First-principles data

crystal, symmetry, system, theory, remark, result, measured
Al1 Hf1 Ir1 Mg1, F-43m, -, PBEsol, -, bulk modulus 157 GPa, -
Bi1 I1 Te1, P3m1, -, r2SCAN+D3(BJ), without LO-TO splitting, highest zone-center phonon 153 cm-1, "highest zone-centre phonon 150 cm⁻¹ (trigonal layered ambient-pressure phase, single crystal, polarised Raman spectroscopy)"
Mo1 Ta1 W2, Fm-3m, -, PET-OMAD-S (machine-learned potential), -, longitudinal speed of sound in a polycrystal 4.807 km/s; transverse speed of sound in a polycrystal 2.383 km/s; elastic Debye temperature 316.0 K, -
Ga1 In1 Se4 Zn1, I-4, -, WC, -, volume 24.8 Å³/atom, -
Pb2SnS2Se, P3m1, -, optPBE-vdW, -, lowest optical phonon at the zone centre (negative if imaginary) 33.92 cm⁻¹, -
LiZrNO, Pmmn, on the lattice of LiTiNO, HSE06, "doubtful: a control may not isolate what it is meant to, or may not be quite as described", calculated band gap 1.85 eV, -
In8P7As, P3m1, -, HSEsol, -, calculated band gap 1.04 eV, -
MgHf2Zn, P4mm, -, HSEsol+SOC, -, volume 19.8 Å³/atom, -
Ca3 Pt1 Sr1, Pm-3m, -, PET-OMAD-S (machine-learned potential), -, volume 35.9 Å³/atom, -
N3 Ta1 Ti1 V1, P-6, -, PBEsol, -, volume 10.2 Å³/atom, -
Mo1 Pt2, I4/mmm, -, RPA@r2SCAN, -, formation energy -0.26 eV/atom, -
Fe1 Ru1 Sc1 Ti1, F-43m, fixed ScZrRuFe cell, AM05, -, density of states within about 0.2 eV of the Fermi level 0.894 states/eV per atom; mean Fermi velocity 3.420 10⁵ m/s; spin polarisation near the Fermi level -52.57 %; largest spin moment on one atom 0.640 μB, -
Co1 In1 K2 O4, Cm, -, PBEsol, -, formation energy -1.26 eV/atom, -
As1 Bi1 P1 Sb1 Sc4, P2/m, -, PBEsol, -, density of states within about 0.4 eV of the Fermi level 0.323 states/eV per atom; shear modulus (Hill average) 41.46 GPa; Young's modulus (Hill average) 106.5 GPa; highest zone-centre vibration of the computed cell 302.1 cm⁻¹; energy of mixing from Sc4PAsSb2 and Sc4PAsBi2 in the P2/m structure -1.454 meV/atom; Poisson's ratio (Hill average) 0.285, -
SrCa3S4, P4/mmm, -, vdW-DF2, -, volume 25.9 Å³/atom, -
Co2RuSi2, I4/mmm, -1% biaxial strain in the (001) plane, PBEsol+DMFT, -, largest lasting moment of a d shell in the paramagnet 0.308 μB; largest instantaneous moment of a d shell 1.513 μB; mass enhancement of the quasiparticles 1.425, -
Al1 Te1, Fm-3m, fixed GaTe cell, PET-OMat-S (machine-learned potential), without LO-TO splitting, highest zone-center phonon 117 cm-1, -
Cd2 Hf1 O6 Sn1, R3, +1.5% equibiaxial strain in (0001), r2SCAN, without LO-TO splitting, highest zone-center phonon 731 cm-1, -
B1 La1 Pt1 Rh2, P4/mmm, -, PBEsol, without LO-TO splitting, highest zone-center phonon 552 cm-1, -
ordered HfS0.5Se1.5, C2/m, -, LDA, doubtful: it includes the strain energy of another functional's geometry, formation energy -1.44 eV/atom, -
Ba1 O3 W1, Pm-3m, -, HSEsol, -, volume 12.8 Å³/atom, -
Mo3 V2 Zr1, P2/m, -, SevenNet-0 (machine-learned potential), -, volume 16.1 Å³/atom, -
AlSiP, R3m, +2.25% biaxial strain in the (11-20) plane, LDA, -, "energy relative to the unstrained cell 11.73 meV/atom; mean in-plane stress, positive in tension 4.038 GPa", -
La1 Mo1 O6 Ra2, Fm-3m, -, HSE06, -, density of states within about 0.2 eV of the Fermi level 0.324 states/eV per atom, -